With r2SCAN, we obtain for the (11-20) surface of ScAgGe (space group P-6m2) (8.6 Å film) an average nearest-neighbor distance of 2.674 Å, a film thickness (nucleus to nucleus) of 6.986 Å and a minimum distance between any two atoms of 2.539 Å.
With HSE06, we obtain for an iron substitutional on iridium in HfIrRhSn (space group No. 119) (Fe doping level: 20%) (remark: doubtful: the average over energy may be far from the value at the Fermi level itself, and can even change the other way) an average DOS within approximately ±0.4 eV of the Fermi level of 0.173 states/eV per atom.
With PBEsol, we obtain for ordered K₂Na₀.₅Li₀.₅BP₂ (space group No. 8) a calculated density of 1.831 g/cm^3, an average nearest-neighbor distance of 2.378 Å, a lattice parameter a of 12.07 Å, a b of 4.868 Å, a unit-cell parameter c of 11.89 Å and a β (conventional cell) of 120.5 °.
With r2SCAN, we obtain for a (100) slab of stannite Cu₂GeHgS₄ (space group No. 121) (film thickness 10.9 Å) an average nearest-neighbor distance of 2.321 Å, a film thickness (nucleus to nucleus) of 11.16 Å and a minimum distance between any two atoms of 2.168 Å.
With r2SCAN, we obtain for a (001) slab of N₄Ti₃V₂ (space group No. 12) (film thickness 12.4 Å) an average nearest-neighbor distance of 1.986 Å, a film thickness (nucleus to nucleus) of 10.65 Å and a minimum distance between any two atoms of 1.881 Å.
Calculations on CoNiPdPt (space group No. 119) with r2SCAN (remark: doubtful: the cell isn't fully relaxed) yield a volume per atom of 13.1 Å³/atom.
Calculations on a (110) slab of FeMoTi₂ (space group No. 123) (film thickness 8.5 Å) with PBEsol yield a calculated electronic band gap of 0.00 eV.
Calculations on the (100) surface of In5P2As3 (space group I-4m2) (8.5 Å film) with HSE06 yield an EA of 3.81 eV.
Calculations on Hg3ZnTe4 (space group Amm2) with r2SCAN yield a lattice parameter a of 4.557 Å, a b of 9.135 Å and a unit-cell parameter c of 12.94 Å.
Calculations on the (110) surface of Zr2VN2 (space group C2/m) (4.1 Å film) with LDA yield an electron work function of 2.44 eV.
With PBEsol, we obtain for a (101) slab of Cu₄MoPt₅ (space group No. 123) (film thickness 10.9 Å) a calculated electronic band gap of 0.00 eV.
Calculations on the (100) surface of LaPt2ZnSi (space group P4/nmm) (4.2 Å film) with vdW-DF2 yield an electron work function of 3.92 eV.
Calculations on a (11-20) slab of 3R-copper aluminum dioxide (film thickness 5.7 Å) with r2SCAN yield an EA of 2.84 eV.
With rVV10, we obtain for a neutral bismuth-on-silver antisite defect in AgBiBr₂S (space group No. 63) (30-atom simulation cell) (remark: doubtful) a M_tot per cell of 0.437 Bohr magnetons and a largest local spin magnetic moment μ_spin of 0.124 Bohr magnetons.
With r2SCAN, we obtain for a (100) slab of Al₂Sn₂Sr₃ (space group No. 71) (film thickness 11.1 Å) a calculated electronic band gap of 0.00 eV.
Calculations on a film with its surfaces parallel to the (110) planes of Ni₄Pd (film thickness ~9 Å, {100}-oriented with respect to the parent cubic axes, Au in place of the outermost Pd) with LDA yield a net magnetic moment μ of 0.57 Bohr magnetons per atom.
Calculations on a zinc substitutional on tantalum in cubic double perovskite strontium aluminum tantalate (1 out of 4) with PBEsol yield a lattice parameter a of 7.769 Å, a doped-site bond distance d_avg, averaged over the 6 nearest neighbours of 2.020 Å and a lattice volume change on a per-atom basis of 0.003 %.
With PBEsol, we obtain for the (11-20) surface of CaMgAu2 (space group R-3m) (9.3 Å film) an electron work function of 3.65 eV.
With r2SCAN, we obtain for Cu2In2TeS3 (space group C2) an enthalpy of mixing ΔH_mix from the I-42d end members CuInS₂ and CuInTe₂ of 28.84 meV per atom.
With r2SCAN+SOC, we obtain for a neutral Zr-on-Sc antisite in Sc6ZrS8 (space group Fm-3m) (30-atom cell) an average DOS within approximately ±0.4 eV of the Fermi level of 0.487 states/eV per atom.
With PET-OMat-S (machine-learned potential), we obtain for Co substituting for Zn in chalcopyrite ZnSiP2 (space group I-42d) (1 in 8) a substitutional energy of 1.17 eV.
Calculations on a neutral ruthenium-on-copper antisite defect in CuNiRu₂ (space group No. 123) (36-atom simulation cell) with PBEsol yield an average DOS within approximately ±0.4 eV of the Fermi level of 1.270 states/eV per atom.
With PBEsol+SOC, we obtain for AlPtU (space group No. 189) an average DOS within approximately ±0.2 eV of the Fermi level of 1.625 states/eV per atom, a largest local spin magnetic moment μ_spin of 1.541 Bohr magnetons and a highest atom-resolved orbital moment m_L in absolute value of 1.875 Bohr magnetons. As measured, it has an ordered moment of 1.16 μB (for U, 2 K, polarized neutron diffraction).
Calculations on Cl₆PdTl₂ (space group No. 225) with PBEsol yield a B_0 of 21 GPa.
Calculations on a sheet of Ga2SeS (space group R3m) (1 layer) with r2SCAN+D3(BJ) yield a cleavage energy E_cl of 0.27 J/m².
Calculations on a vanadium substitutional on tungsten in O₆Rh₂W (space group No. 136) (1 out of 4) with HSE06 (remark: doubtful: the run may have ended in a false, metastable or unconverged electronic or spin state) yield a substitutional energy of 0.94 eV.
Calculations on a film with its surfaces parallel to the (0001) planes of AgRu₂Y₄ (around 8 Å in thickness, indices relative to the ordered structure's axes, outermost Y exchanged for Er) with PBEsol yield an electron work function of 2.71 eV.
Calculations on a (110) slab of Au₃Pt (space group No. 47) (film thickness 11.6 Å) with r2SCAN yield an average DOS within approximately ±0.2 eV of the Fermi level of 0.351 states/eV per atom.
With r2SCAN, we obtain for Ag₃AuRh₂Zn₆ (space group No. 107) a B_0 of 127 GPa.
Calculations on PdPtAuZn (space group I4/mmm) with PET-OMat-S (machine-learned potential) yield a G_VRH of 40.87 GPa, an E_Hill of 113.0 GPa, a frequency of the highest optical mode at Γ in the computed cell of 206.4 cm⁻¹, an enthalpy of mixing ΔH_mix from the P4/mmm end members Pd₂AuZn and Pt₂AuZn of -3.617 meV per atom, a Voigt-Reuss-Hill Poisson ratio ν_VRH of 0.383 and a longitudinal acoustic velocity (polycrystalline average) of 3.780 km s⁻¹.
With MVS, we obtain for the (100) surface of LiSrBi (space group Pnma) (16.2 Å film) an E_vac − E_VBM of 4.06 eV.
With SOGGA, we obtain for Co₂CuNi₃ (space group No. 164) a net magnetic moment μ of 0.82 Bohr magnetons per atom.